Calculated properties

Compound & Symmetry & System & Theory & Mean atomic volume [A^3/atom] & measured \\
\hline
monoclinic Sr$_{2}$Cu$_{2}$ZrSe$_{5}$ & C2/m & uniaxial strain ∥ [010]: +3% & SevenNet-l3i5 (machine-learned potential) & 24.1 & - \\
9R-ZnS & R3m & - & Stillinger-Weber (force field) & 19.7 & ZnS (8-layer polytype, P63mc): volume = 19.71 Å³/atom (diffraction) \\